Benchmark for V2O3(SeO3)2 (P21/c)

### Volume
| source | value | notes |
|---|---|---|
| r²SCAN+rVV10 | 12.96 Å³/atom | calculated |
| r2SCAN | 13.41 Å³/atom | calculated |
| measured | 13.23 Å³/atom | 293 K, diffraction |